Calculated properties

Calculations on Ti$_3$Ta$_2$Pt$_4$Cu (P4mm) with MACE-MPA-0 (machine-learned potential) yield an E$_{form}$ of -0.6 eV per atom.
With PBE, we obtain for K$_2$TaNbO$_6$ (R3m) (remark: doubtful) an orientationally averaged effective hole mass (harmonic average) of 1.687 m₀.
With GFN1-xTB (tight binding), we obtain for SnSi$_7$C$_8$ (Cm) a theoretical band gap of 2.2 eV.
Measurements on unstrained CuInO2 (R-3m) find a volume of 13.60 Å³/atom (diffraction). With PET-OMat-S+D3(BJ) (machine-learned potential), we obtain for delafossite CuInO$_2$ (-1% uniaxial strain along [0001]) a volume of 14 Å³/atom.
Calculations on BaZnF$_4$ (R-3m) with PBEsol yield an a of 4.134 Å, a lattice constant c of 18.03 Å, a density of 5.203 g/cm3, a ⟨d$_{NN}$⟩ of 2.220 Å, a distance from barium to the closest atom in its first coordination shell of 2.574 Å and a longest Ba–neighbour distance in the first coordination sphere of 2.603 Å.
Calculations on CaPd$_2$P$_2$ (I4/mmm) (on the lattice of CaPd2As2) with r²SCAN yield a N(E) within ~0.2 eV of E$_F$ of 0.428 states/eV per atom.
With PBEsol, we obtain for Cr2ZrTiN4 (Pmm2) (+1% uniaxial strain along [010]) an a of 3.045 Å, a lattice constant b of 4.315 Å, a lattice constant c of 5.861 Å, a density of 6.451 g/cm3, a ⟨d$_{NN}$⟩ of 2.071 Å and a distance from nitrogen to the closest atom in its first coordination shell of 2.027 Å.
With revPBE, we obtain for IrPt$_3$GeSi$_3$ (Pm) (remark: doubtful: it includes the strain energy of another functional's geometry) an E$_{form}$ of -0.6 eV per atom.
Calculations on SrCeO3 (P3m1) (-2% biaxial strain in the (0001) plane) with PBEsol+U (remark: doubtful) yield an orientationally averaged effective hole mass (harmonic average) of 4.299 m₀.
With MACE-MPA-0 (machine-learned potential), we obtain for Hf$_2$W$_3$N$_5$ (I4/mmm) an E$_{form}$ of -0.7 eV per atom.
With r²SCAN, we obtain for La$_2$Ag$_4$TlCd (P4/mmm) (+1.8% shear strain between [001] and [110]) a ⟨d$_{NN}$⟩ of 3.082 Å, a distance from silver to the closest atom in its first coordination shell of 3.054 Å and a longest Ag–neighbour distance in the first coordination sphere of 3.755 Å.
With GLLB-SC, we obtain for Li2TaNbO6 (R3) a theoretical band gap of 6.0 eV.
With vdW-DF, we obtain for a nanosheet of HgCdCl$_4$ an electron affinity χ of 4.9 eV.
With PBEsol, we obtain for a sheet of WMoSe3Te an a of 3.325 Å, a lattice constant b of 5.752 Å, a ⟨d$_{NN}$⟩ of 2.551 Å and a vertical distance between the top and bottom atoms of 3.550 Å.
With PBE+D3(BJ), we obtain for GaTe (P63/mmc) (on the lattice of GaSe) a N(E) within ~0.2 eV of E$_F$ of 0.056 states/eV per atom, a G$_H$ of 32.61 GPa, a Young's modulus (Voigt–Reuss–Hill average) of 84.74 GPa, an elastic modulus C$_{11}$ of 122.2 GPa, an elastic modulus C$_{12}$ of 51.82 GPa and an elastic modulus C$_{13}$ of 40.03 GPa.
With PBE+D3(BJ), we obtain for VBrCl (Cm) (+0.5% uniaxial strain along [100]) a magnetization M of 0.0 μ_B/atom.
With r²SCAN, we obtain for L12 Pt$_3$Zn a K$_0$ of 235 GPa.
With PBEsol, we obtain for ZrAg5Sn2 (Pmm2) a volume of 19 Å³/atom.
Calculations on TaNb3N4 (C2) (C2 order with 50% unlike pairs) with PBEsol yield a N(E) within ~0.4 eV of E$_F$ of 0.112 states/eV per atom.
Calculations on Hf3TiO8 (Immm) (+0.75% biaxial strain in the (001) plane) with PBEsol (remark: doubtful) yield an electron effective mass of 1.37 m₀.
In experiments on NbFeSb (F-43m), the Debye temperature is 375 K (polycrystal, calorimetric, C/T vs T² fit below 11 K). Calculations on NbFeSb half-Heusler with PBEsol yield a Poisson's ratio (Voigt–Reuss–Hill average) of 0.295, a longitudinal wave speed c$_L$ in a polycrystal of 5.841 km s⁻¹, an aggregate shear-wave velocity V$_S$ of 3.148 km s⁻¹ and an elastic-constant Debye temperature T$_D$ of 406.7 K.
Experimentally, GeTe (amorphous) has an optical gap of 0.52 eV (298 K, photon energy where absorption coefficient is 100 cm-1). With optB86b-vdW, we obtain for GeTe (P6$_3$/mmc) a theoretical band gap of 0.3 eV.
With HSE06@PBE, we obtain for CdZnS$_2$ (Cm) (-0.5% uniaxial strain along [001]) a theoretical min. direct gap of 2.558 eV.
With optB88-vdW, we obtain for SrTi$_2$HfO$_6$ (R32) a N(E) within ~0.2 eV of E$_F$ of 0.417 states/eV per atom, a degree of spin polarisation around E$_F$ of 48.01 % and a largest local magnetic moment (spin contribution) of 0.651 μB.
With MACE-MPA-0+D3(BJ) (machine-learned potential), we obtain for LaYAl$_2$O$_6$ (P-3m1) a lowest ω$_{opt}$(Γ) (< 0 if imaginary) of 99.24 cm-1.
With PW91, we obtain for Mg$_4$CdO$_5$ (I4/mmm) an electron effective mass of 0.32 m₀.
Calculations on Cs$_2$Se$_3$ (Cmc2$_1$) with MACE-MPA-0 (machine-learned potential) (remark: doubtful: it relaxed to a cell whose proportions differ from the given one's by over 8%) yield a K$_0$ of 11 GPa.
Calculations on Nb$_2$ZrTi$_2$N$_5$ (Cm) with PET-OMat-S (machine-learned potential) yield a G$_H$ of 127.5 GPa, a Young's modulus (Voigt–Reuss–Hill average) of 329.1 GPa, a Poisson's ratio (Voigt–Reuss–Hill average) of 0.291, a longitudinal wave speed c$_L$ in a polycrystal of 7.949 km s⁻¹, an aggregate shear-wave velocity V$_S$ of 4.316 km s⁻¹ and an elastic-constant Debye temperature T$_D$ of 649.7 K.
Calculations on Cr2OSI2 (Pmm2) with LDA yield a magnetization M of 1.0 μ_B/atom.
With SevenNet-0 (machine-learned potential), we obtain for ZrSnGe2O8 (Cmmm) (remark: without LO-TO splitting) a maximum zone-center phonon frequency (no LO-TO splitting) of 770 cm-1.
With EAM (force field), we obtain for W$_6$Mo (Fmmm) a K$_0$ of 305 GPa.
With PBEsol, we obtain for Co$_3$Ni$_4$Si$_4$ (P3m1) a N(E) within ~0.4 eV of E$_F$ of 0.747 states/eV per atom.